[LC-ωPBE] Y2Mo4O15 [P21/c], on the r2SCAN structure: calculated direct gap E_g^dir = 10.38 eV
[LAK] β-pyrochlore KOs₂O₆ (remark: in its own antiferromagnetic order): net magnetic moment μ = 0.00 Bohr magnetons per atom
[GGA-PBE] ZnAs2 [P21/c]: volume per atom = 24.2 Å^3/atom [experiment: volume = 23.29 Å³/atom (diffraction)]
[B3LYP] scandium aluminate perovskite: formation energy from the elements = -3.60 eV/atom
[SCAN] Cs2 Cu1 Nb1 Se4 [Fddd]: formation energy from the elements = -1.14 eV/atom
[vdW-DF2] wurtz-stannite copper zinc silicon sulfide: formation energy from the elements = -0.62 eV/atom
[revPBE] CsCl-type TmCd: B_0 = 56 GPa
[B3LYP] BiTaO4 [Pnna]: lattice parameter along the a axis = 5.734 Å, lattice constant b = 11.938 Å, c = 5.048 Å [experiment: a = 5.638, b = 11.773, c = 4.961 Å (diffraction, on the paper's own axes)]
[SCAN] calcite-type vanadium borate [R3̄c]: calculated direct gap E_g^dir = 0.63 eV
[mTASK] filled skutterudite CeFe₄P₁₂ [Im3̄], on the r2SCAN structure: calculated band-gap energy = 0.61 eV [experiment: band gap = 0.15 eV (optical spectroscopy)]
[LDA] Ge3 V5 [I4/mcm]: spin contribution to the V magnetic moment = 0.00 μB
[vdW-DF-cx] cobalt monoboride [Pnma]: formation energy from the elements = -0.44 eV/atom